HSE06@PBE predicts that a free-standing 2D crystal of S1 Sb2 Te2 has an IP of 5.0 eV.
PBEsol+U predicts that the (001) rutile-type manganese difluoride surface (thickness t = 9.9 Å) (remark: not the ground state) has an IP of 5.4 eV.
PBE+D3(BJ) predicts that a free-standing 2D crystal of beta-indium monoselenide (3-layer slab) has an IP of 5.5 eV.
DFT-PBEsol gives the (110) zircon-type lanthanum vanadate surface (thickness t = 5.3 Å) an IP of 7.2 eV.
DFT (LDA) gives the (11-20) rhombohedral Ge1 Si1 surface [R-3m] (hydrogen-terminated film, 9.9 Å thick) an IP of 4.6 eV.
PBE+D3(BJ) predicts that the (110) cubic calcium hydride fluoride surface [F-43m] (thickness t = 9.5 Å) has an IP of 4.9 eV.
DFT-PBE predicts that the (0001) corundum-type indium(III) oxide surface (thickness t = 4.9 Å) has an IP of 5.6 eV. Experimentally, In2O3 (Ia-3) has an ionisation energy of 8.15 eV.
DFT (LDA) gives the (11-20) rhombohedral Br1 Hg2 P1 surface [R3m] (thickness t = 6.5 Å) an IP of 5.5 eV.
HSE06@PBE gives the (001) surface of KI [Fm-3m] (10.5 Å film) an IP of 6.4 eV. Experiment gives KI (Fm-3m) an ionisation energy of 7.19 eV (photoelectric threshold).
DFT-PBEsol predicts that the (11-20) hexagonal lithium zinc antimonide surface [P6_3mc] (thickness t = 8.7 Å) has an IP of 4.0 eV.
PBE0@PBE predicts that the (10-10) wurtzite zinc telluride surface [P6_3mc] (thickness t = 7.5 Å) has an IP of 6.2 eV. Measurements on ZnTe (phase not stated) find an ionisation energy of 5.76 eV (photothreshold).
DFT (r2SCAN) gives the (110) tetragonal F2 Na1 Rb1 surface [P4/mmm] (thickness t = 5.3 Å) an IP of 5.7 eV.
DFT (r2SCAN) gives the (001) surface of InCl [Cmcm] (6.7 Å film) an IP of 5.4 eV.
DFT-PBE gives the (100) orthorhombic C2 Ge1 Si3 surface [Imm2] (thickness t = 9.7 Å) an IP of 5.2 eV.
DFT-PBE predicts that the (100) surface of CsPbBr3 [I4/mcm] (15.9 Å film) has an IP of 5.4 eV. Experimentally, CsPbBr3 (orthorhombic perovskite, Pnma) has an ionisation energy of 5.61 eV (film, UPS).
DFT-PBE gives the (100) orthorhombic As1 In5 N4 surface [Imm2] (thickness t = 3.7 Å) an IP of 5.2 eV.
DFT-PBE gives the (100) orthorhombic Hf1 O4 Sn1 surface [Cmmm] (thickness t = 13.6 Å) an IP of 7.5 eV.
DFT (LDA) predicts that a sheet of WSeS [C2/m] (2 layers) has an IP of 5.3 eV.
DFT (r2SCAN) predicts that the (010) surface of AlBN2 [Pmc21] (10.1 Å film) has an IP of 5.4 eV.
DFT (r2SCAN) predicts that a sheet of Ga2SeS has an IP of 6.2 eV.
PW91 gives the (010) orthorhombic Al3 As1 P2 surface [Imm2] (thickness t = 5.9 Å) an IP of 5.4 eV.
PBE+D3(BJ) predicts that the (11-20) trigonal Cd1 Se1 Te1 Zn1 surface [P3m1] (thickness t = 4.3 Å) has an IP of 5.6 eV.
r2SCAN+D3(BJ) predicts that a free-standing 2D crystal of rhombohedral In1 Sb1 Se1 Te2 [R3m] (layer count 1) has an IP of 5.6 eV.
HSE03 predicts that the (11-20) trigonal Ge1 Si2 surface [P3m1] (hydrogen-terminated film, 5.9 Å thick) has an IP of 5.1 eV.
HSE06@PBE gives a (110) thin film of cesium hexabromoplatinate (about 8 Å thick, orientation given in the ordered crystal's axes, with chlorine in place of the outermost bromine) an IP of 7.3 eV.
HSE06@PBE gives a free-standing 2D crystal of rhombohedral In2 S1 Se1 [R3m] (2-layer slab) (remark: doubtful) an IP of 6.5 eV.
hybrid DFT (HSE06) predicts that the (11-20) surface of MgZnPI [P3m1] (4.3 Å film) has an IP of 6.1 eV.
DFT (r2SCAN) gives the (11-20) trigonal C2 Cs2 Pt1 surface [P-3m1] (thickness t = 11.5 Å) an IP of 1.8 eV.
DFT-PBEsol gives the (11-20) rhombohedral As2 Mg1 Sn1 surface [R3m] (thickness t = 4.3 Å) an IP of 5.4 eV.
DFT (r2SCAN) predicts that a sheet of W2Se3S [Cm] (2 layers) (remark: doubtful) has an IP of 5.5 eV.
PBE+rVV10L gives a sheet of 3R-ZrCl2 [R3m] (3 layers) an IP of 4.0 eV.
DFT (LDA) gives the (010) monoclinic silicon dioxide surface [Cc] (thickness t = 4.4 Å) an IP of 8.6 eV. In the lab, SiO2 (amorphous) shows an ionisation energy of 9.4 eV.